Calculated properties

At the MACE-MPA-0 (machine-learned potential) level, monoclinic ZnFeSSe (Cm) (remark: doubtful) shows a volume of 20.9 Å^3/atom.
At the DFT (PBEsol) level, LiGaSiO4 (C2/m) shows a volume of 9.5 Å^3/atom. Experiment gives LiGaSiO4 (R3) a volume of 11.64 Å³/atom (diffraction).
At the DFT (PBE) level, rock-salt ZrN (external pressure of 8 GPa) shows a volume of 11.8 Å^3/atom. As measured, ZrN (Fm-3m) at ambient pressure has a volume of 11.99 Å³/atom (diffraction).
At the DFT (PBE) level, monoclinic WHfO$_{4}$ (P2$_{1}$) (uniaxially strained by +2.4% along [100]) shows a volume of 11.2 Å^3/atom.
At the DFT (PBEsol) level, hexagonal NbTa$_{2}$P$_{3}$ (P$\bar{6}$2c) shows a volume of 17.5 Å^3/atom.
At the PBEsol+D3 level, monoclinic ordered Ga$_{0.5}$Al$_{0.5}$P (Cm) (uniaxially strained by -1.2% along [010]) shows a volume of 20.2 Å^3/atom.
According to GFN1-xTB (tight binding), Ga5NP2As2 (R3m) has a volume of 21.2 Å^3/atom.
At the GFN1-xTB (tight binding) level, orthorhombic ordered W$_{0.25}$Mo$_{0.75}$S$_{2}$ (Pmm2) (remark: doubtful: it relaxed to a cell whose proportions differ from the given one's by over 8%) shows a volume of 17.6 Å^3/atom.
According to DFT (PBE), monoclinic MoReO$_{6}$ (P2$_{1}$/m) has a volume of 13.8 Å^3/atom.
At the PET-OMAD-S (machine-learned potential) level, tetragonal ordered InAs$_{0.25}$Sb$_{0.75}$ (P$\bar{4}$m2) (external pressure of 1 GPa) shows a volume of 32.2 Å^3/atom.
At the GFN1-xTB (tight binding) level, tetragonal ordered Si$_{2.5}$Ge$_{1.5}$C (I$\bar{4}$m2) shows a volume of 17.5 Å^3/atom.
According to PET-OMat-S (machine-learned potential), Bi2RuFeO6 (R3) (-1.5% biaxial strain in the (0001) plane) has a volume of 13.1 Å^3/atom.
According to MACE-MPA-0 (machine-learned potential), trigonal ordered Hf$_{0.5}$Zr$_{0.5}$TiNbN$_{3}$ (P3m1) (under biaxial strain of +1.2% in the (0001) plane) has a volume of 11.0 Å^3/atom.
According to PET-OMat-S (machine-learned potential), tetragonal GeSi$_{11}$ (P$\bar{4}$m2) (under biaxial strain of +1.2% in the (001) plane) has a volume of 21.0 Å^3/atom.
At the PBEsol+D3 level, γ-CuI (F$\bar{4}$3m) (under biaxial strain of -0.75% in the (111) plane) shows a volume of 25.3 Å^3/atom. When unstrained CuI (F-43m) is measured, the volume is 27.74 Å³/atom (diffraction).
According to DFT (PBE), monoclinic SiO$_{2}$ (C2) (external pressure of 5 GPa) has a volume of 15.8 Å^3/atom. In experiments on SiO2 (P3221) at ambient pressure, the volume is 12.55 Å³/atom (diffraction).
According to SevenNet-l3i5 (machine-learned potential), layered hexagonal AlN (under biaxial strain of -1.5% in the (10$\bar{1}$0) plane) has a volume of 9.7 Å^3/atom. In experiments on unstrained AlN (P63mc), the volume is 10.43 Å³/atom (diffraction).
According to DFT-LDA, antifluorite Na$_{2}$O (uniaxially strained by -2.4% along [111]) has a volume of 13.0 Å^3/atom. Measurements on unstrained Na2O (Fm-3m) find a volume of 14.25 Å³/atom (diffraction).
According to PW91, cubic ZrPbO$_{3}$ has a volume of 14.6 Å^3/atom. Experimentally, ZrPbO3 (Pbam) has a volume of 14.25 Å³/atom (300 K, diffraction).
At the LAK level, cubic Si$_{5}$C$_{3}$ (P$\bar{4}$3m) (external pressure of 2 GPa) shows a volume of 12.5 Å^3/atom.
At the MACE-MPA-0 (machine-learned potential) level, monoclinic PtZrGe$_{2}$Si$_{2}$ (C2) shows a volume of 16.7 Å^3/atom.
At the GFN1-xTB (tight binding) level, orthorhombic GaIn$_{5}$N$_{6}$ (Pmm2) shows a volume of 16.5 Å^3/atom.
According to r2SCAN meta-GGA, orthorhombic TaTiSn$_{2}$O$_{6}$ (Pmm2) (under biaxial strain of -1% in the (001) plane) has a volume of 13.1 Å^3/atom.
According to PET-OMAD-S (machine-learned potential), Ti2Nb2MoN5 (Cm) (+3.6% biaxial strain in the (001) plane) has a volume of 10.3 Å^3/atom.